Computed values

1. Al6Rh5Fe (P-3m1): r2SCAN meta-GGA formation energy per atom -1.01 eV/atom
2. BaPdS2 (Cmcm): r2SCAN meta-GGA formation energy per atom -1.44 eV/atom
3. Ho3O4Cl (Cmcm): r2SCAN+rVV10 formation energy per atom -3.82 eV/atom
4. HfO2 (P4_2/nmc): r2SCAN meta-GGA formation energy per atom -3.75 eV/atom; vs experiment: HfO2 (phase not stated): formation enthalpy -271.1 kcal/mol (298 K)
5. Pt3BaSi (P4mm): r2SCAN meta-GGA formation energy per atom -0.90 eV/atom
6. ZnMn3O7 (R-3): r2SCAN meta-GGA formation energy per atom -1.94 eV/atom
7. CaTaN2 (R-3m): DFT (PBEsol) formation energy per atom -1.39 eV/atom; vs experiment: formation enthalpy -643.7 kJ/mol (powder, high-temperature oxide melt drop solution calorimetry)
8. Nb2Ti2C3 (C2/m): r2SCAN meta-GGA formation energy per atom -0.81 eV/atom
9. FeGd3O6 (Cmc2_1): HSE06 hybrid DFT formation energy per atom -3.13 eV/atom
10. NbLuO4 (P4/mmm): r2SCAN meta-GGA formation energy per atom -3.17 eV/atom
11. Be4Te3Se (P-4m2): r2SCAN+rVV10 formation energy per atom -0.55 eV/atom
12. hexagonal LiI: r2SCAN+rVV10 formation energy per atom -1.36 eV/atom; vs experiment: LiI (cubic, Fm-3m): formation enthalpy -270.3 kJ/mol, or -1.401 eV/atom (298 K)
13. Ga2Pt3Er (P6_3/mmc): r2SCAN meta-GGA formation energy per atom -1.05 eV/atom
14. CaY2O2 (I4/mmm): r2SCAN meta-GGA formation energy per atom -2.51 eV/atom
15. ZnAlAsSe (R3m): r2SCAN meta-GGA formation energy per atom -0.74 eV/atom
16. AuTa (P4/mmm): r2SCAN meta-GGA formation energy per atom -0.04 eV/atom
17. ScCrO3 (Pnma): HSE06 hybrid DFT formation energy per atom -3.02 eV/atom
18. AlAgSeS (Cc): r2SCAN meta-GGA formation energy per atom -0.82 eV/atom
19. V2FeO6 (C2/c): r2SCAN+U formation energy per atom -2.19 eV/atom; vs experiment: V2FeO6 (phase not stated): formation enthalpy -1899 kJ/mol (298 K)
20. Th3SiBi2 (P-3m1): r2SCAN meta-GGA formation energy per atom -0.80 eV/atom
21. Be2ZnTe3 (Imm2): HSE06+D3 formation energy per atom -0.47 eV/atom
22. Ca4Ti3O10 (Pbca): r2SCAN+U formation energy per atom -3.43 eV/atom; vs experiment: formation enthalpy -5664.7 kJ/mol (298 K)
23. In2FeLi3O6 (C2/m): r2SCAN+U formation energy per atom -1.96 eV/atom
24. sulvanite-type TaCu3Se4: r2SCAN+rVV10 formation energy per atom -0.57 eV/atom